formula	space group	case	functional	remark	result	lab value
ordered YP0.5Sb0.5	#123	-	MACE-MPA-0 (machine-learned potential)	-	stiffness matrix element C44 35.22 GPa; Poisson's ratio (Voigt–Reuss–Hill average) 0.220; longitudinal wave speed cL in a polycrystal 5.079 km/s; transverse sound velocity vt of the polycrystalline aggregate 3.041 km/s; elastic-constant Debye temperature TD 335.8 K	-
ZrHfMo	I4mm	on the lattice of ZrNbMo	r²SCAN-L	-	density of states N(E) averaged over approximately EF ± 0.2 eV 1.455 states/eV per atom; Fermi-surface average of vF 3.142 10⁵ m/s	-
Cr2Mn	Cmcm	-	r²SCAN	-	density of states N(E) averaged over approximately EF ± 0.2 eV 1.080 states/eV per atom	-
ordered Hf0.5Ti0.5Se2	#10	-	HSE06+D3(BJ)	-	calculated direct gap Eg,dir 0.425 eV	-
TaWS3Te	#156	-	r²SCAN+D3(BJ)	-	lowest zone-center optical phonon frequency (negative if imaginary) 23.51 cm^-1	-
ZrRuRhGa	#216	-	BEEF-vdW	-	atomic volume 15.8 Å³ per atom	-
Al6NP2As3	#156	-	r²SCAN	-	theoretical density 3.220 g/cm^3; mean NN distance 2.281 angstrom; length of lattice vector a 3.829 angstrom; c 18.78 angstrom; average Al-site bond length (first coordination sphere) 2.342 angstrom	-
AuIn2Cu2Sb	#166	-	optPBE-vdW	-	formation enthalpy -0.04 eV atom⁻¹	-
HfTaNbC3	#156	-	PET-MAD-S 1.6 (machine-learned potential)	without LO-TO splitting	maximum zone-center phonon frequency (no LO-TO splitting) 629 cm^-1	-
Heusler YAu2In	-	-	WC	doubtful	Fermi-surface average of vF 8.367 10⁵ m/s	-
AgZnSH	#166	on the lattice of NaZnSH	r²SCAN+D3(BJ)-ATM+SOC	-	calculated E_gap 2.13 eV	-
BaSi	#63	-	LAK	doubtful	Fermi-surface average of vF 2.817 10⁵ m/s	-
SrCO3	R3m	-0.75% uniaxial strain along [0001]	r²SCAN	-	atomic volume 12.8 Å³ per atom	unstrained SrCO3 (Pnma): volume = 12.95 Å³/atom (diffraction)
2H-WS2	#194	-	mBEEF	-	calculated E_gap 1.25 eV	band gap = 1.4 eV (2H, bulk, indirect)
LaCr2Si2C	#123	-	r²SCAN	-	lowest zone-center optical phonon frequency (negative if imaginary) 161.1 cm^-1	-
CuAl2-type Ta2Ni	-	+2% biaxial strain in the (100) plane	SevenNet-l3i5 (machine-learned potential)	without LO-TO splitting	maximum zone-center phonon frequency (no LO-TO splitting) 282 cm^-1	-